Crystal  Space group  Case  Method  Remark  Result  measured
Ga2 Sc3 Zn7(100)  C2/m  12.7 Å film  DFT (PBEsol)  -  work function 3.88 eV  -
Be1 Cd3 S4(100)  I-42m  8.4 Å film  hybrid DFT (HSE06)  -  theoretical smallest direct gap 1.627 eV  -
Fe2 O9 Sr3 Ti1  P-3m1  -  r2SCAN+rVV10  -  density of states within about 0.4 eV of the Fermi level 0.089 states/eV per atom; spin polarisation near the Fermi level 60.35 %; largest spin moment on one atom 3.341 μB  -
Ni1 Se1  P-3m1  -  BEEF-vdW  -  volume 20.2 Å³ per atom  Ni1 Se1 (P63/mmc): volume = 15.51 Å³/atom (diffraction)
Cu1 In1 Te2  Pmn21  point defect Mg_{Cu}, 1 in 8  DFT (r2SCAN)  -  theoretical gap between filled and empty levels 0.000 eV  -
Ge2 Pd1 Zr2  C2/m  point defect Sn_{Ge} (next to 1 Ge, 3 Pd and 5 Zr), 1 in 12  vdW-DF3-opt1  doubtful: it includes the strain energy of another functional's geometry  substitution energy 0.95 eV  -
Ga1 Mg3  Pm-3m  -  PET-MAD-S 1.6 (machine-learned potential)  -  volume 20.0 Å³ per atom  -
Au1 O1 Y1  P4/nmm  point defect La_{Y}, 1 in 8  hybrid DFT (HSE06)  -  substitution energy 0.37 eV  -
Sc4PdGa3  P4/mmm  (110) surface, 7.0 Å film  DFT (r2SCAN)  -  mean distance to the nearest neighbour 2.840 Å; distance between the film's outermost nuclei 5.055 Å; shortest distance between two atoms 2.644 Å  -
Br6 Fe1 Zr1  C2/m  point defect Te_{Br} (site 2 of 2), 1 in 24  DD-r2SCANH  doubtful: the run may have ended in a false, metastable or unconverged electronic or spin state  largest spin moment on one atom 3.720 μB  -
Ba2 Ge1 O4  P21/m  -  hybrid DFT (HSE06)  -  theoretical widest gap near the Fermi level 5.540 eV; theoretical gap between filled and empty levels 5.540 eV  -
Br1 K1  R3m  -  DFT (PBEsol)  -  elastic constant C44 9.46 GPa; Poisson's ratio (Hill average) 0.288; longitudinal speed of sound in a polycrystal 2.994 km/s; transverse speed of sound in a polycrystal 1.634 km/s; elastic Debye temperature 165.5 K  Br1 K1 (Fm-3m): longitudinal speed of sound = 3.08 km/s (298 K), transverse speed of sound = 1.7 km/s (at 298 K); Br1 K1 (rock salt, Fm-3m): Debye temperature = 177 K; Br1 K1 (rocksalt, Fm-3m): Poisson's ratio = 0.3
SnGeO4  I41md  (110) surface, 9.2 Å film  optB88-vdW  -  ionization energy 7.97 eV  -
Y4Hf2As3P3  Cm  -  DFT (PBEsol)  -  volume 21.1 Å³ per atom  -
K1 O2 Tl1  R-3m  -  hybrid DFT (HSE06)  -  volume 15.6 Å³ per atom  -
ordered Mg0.25Zn0.75O(010)  P21/m  6.0 Å film  r2SCAN+D3(BJ)  -  theoretical band gap 1.02 eV  Mg0.25Zn0.75O (alloy, P63mc): band gap = 3.83 eV (film, optical absorption)
In3GaAl2N4P2  C2  -  DFT (r2SCAN)  -  mean distance from Ga to its 4 nearest neighbours 2.157 Å; mean distance from In to its 4 nearest neighbours 2.233 Å  -
In3 Te1(001)  Pnma  9.7 Å film  BEEF-vdW  doubtful  density of states within about 0.2 eV of the Fermi level 0.405 states/eV per atom  -
Au4 Rh1  I4/m  -  PET-OMat-S (machine-learned potential)  -  lowest optical phonon at the zone centre (negative if imaginary) 74.32 cm⁻¹  -
Cu2 Mg1  P63/mmc  neutral point defect V_{Cu} (site 1 of 2), 36-atom cell, Cu-rich  r2SCAN+rVV10  -  formation energy 1.05 eV  -
Ni1 Pd2 Sb6(11-20)  P-31m  13.2 Å film  SCAN+rVV10  -  work function 4.74 eV  -
breyite (CaSiO3)  P-1  point defect Na_{Ca} (site 3 of 3), 1 in 6  BLYP  -  net spin moment of the cell 1 μB; largest spin moment on one atom 0.420 μB  -
Al2 S1 Se2  P1  -  hybrid DFT (HSE06)  -  hole mass (harmonic mean over directions) 0.972 m_e; energy of mixing from Al2S3 and Al2Se3 in the Imm2 structure 4.805 meV/atom  -
ordered Cd0.2Hg0.8S0.4Se0.6(100)  Imm2  4.3 Å film  HISS  -  ionization energy 6.25 eV  -